First-principles data

Compound	Symmetry	Case	observed	Functional	Remark	Result
scandium niobium hydride (ScNbH2)	Pmmm	-	-	DFT (PBE)	-	largest Nb–ligand distance in the first coordination shell 1.928 Å
Hf4Al2CN	P-3m1	-	-	vdW-DF-C09	doubtful: it includes the strain energy of another functional's geometry	enthalpy of formation -1.04 eV/atom
In3Ag5O4	C2/m	-	-	DFT (PBE)	-	atomic volume 20.4 Å³/atom
WMoSe3Te	P3m1	-	-	rev-vdW-DF2	-	calculated bandgap energy 0.32 eV
A15 Mo3Ga	Pm-3n	-2% biaxial strain in the (001) plane	-	DFT (LDA)	-	electronic DOS in a window of about ±0.2 eV centered on the Fermi energy 0.445 states/eV per atom
tungsten telluride (WTe2)	-	two-dimensional crystal, +4% uniaxial strain in its plane, at right angles to a shortest lattice vector	-	DFT (PBE)	-	electron work function 4.37 eV
Ga4InP3As2	Cm	-	-	PET-OMAD-S (machine-learned potential)	-	bulk modulus 69 GPa
Hg3SeTe2	C222	-	-	WC	-	enthalpy of formation -0.18 eV/atom
strontium hafnium titanium oxide (Sr2HfTiO6)	P4/mcc	-	-	DFT (PBE)	doubtful	hole effective mass mh* harmonically averaged over directions 1.964 m₀
Sc-Ag-Al compound Sc2AgAl	F-43m	-	-	DFT (PBE)	-	density 4.696 g/cm^3; mean nearest-neighbor separation 2.955 Å; a 6.825 Å; mean distance d_avg of the 8 nearest atoms from the Sc site 2.955 Å
CaCdPb	P-62m	-	-	DFT (PBE)	doubtful	electronic DOS in a window of about ±0.2 eV centered on the Fermi energy 0.208 states/eV per atom
Cs3ZnBr5	I4/mcm	-	-	DFT (PBEsol)	doubtful	hole effective mass mh* harmonically averaged over directions 1.867 m₀
Pd2Ni2SiGe3	Pm	-	-	DFT (PBE)	-	atomic volume 14.8 Å³/atom
Ba3Zr2S4Te3	I4mm	at 6 GPa	-	RPBE	-	electronic DOS in a window of about ±0.4 eV centered on the Fermi energy 0.150 states/eV per atom
indium gallium selenide (InGaSe2)	R3m	-	-	r2SCAN+rVV10	-	atomic volume 26.9 Å³/atom
Al7GaN4P4	Pm	-	-	DFT (PBEsol)	-	calculated bandgap energy 0.00 eV
hafnium rhodium germanide (HfRhGe)	P-62m	-1% biaxial strain in the (0001) plane	unstrained HfRhGe (P-62m): a = 6.591, c = 3.882 Å (X-ray powder diffraction)	DFT (r2SCAN)	-	a 6.503 Å; unit-cell parameter c 3.957 Å; density 12.17 g/cm^3; mean nearest-neighbor separation 2.591 Å; min. Rh–1NN distance 2.494 Å; largest Rh–ligand distance in the first coordination shell 3.125 Å
indium silver oxide (InAgO)	P-42m	-	-	rev-vdW-DF2	-	electronic DOS in a window of about ±0.4 eV centered on the Fermi energy 0.214 states/eV per atom
cadmium tin oxide (CdSnO2)	P4/nmm	at 2 GPa	-	DFT (LDA)	-	hole effective mass mh* harmonically averaged over directions 0.778 m₀
WC-type VC	-	-1% biaxial strain in the (0001) plane	-	MACE-MPA-0 (machine-learned potential)	-	strain energy per atom 3.018 meV/atom; mean biaxial stress (tension positive) -5.165 GPa
chromium iron oxide (CrFeO3)	R-3	-	-	DFT (PBE)	-	net spin moment 0.40 μB/atom
calcium scandium manganese germanide (Ca3Sc2Mn17Ge8)	Amm2	-	-	DFT (PBE)	-	maximum atom-resolved spin moment 2.570 μB
NaIO2F2	Cmcm	-1.2% biaxial strain in the (010) plane	-	DFT (PBEsol)	-	strain energy per atom 1.897 meV/atom; mean biaxial stress (tension positive) -1.279 GPa
Pt-Zn-Al compound Pt6ZnAl	P4/mmm	-	-	DFT (PBE)	-	electronic DOS in a window of about ±0.2 eV centered on the Fermi energy 0.752 states/eV per atom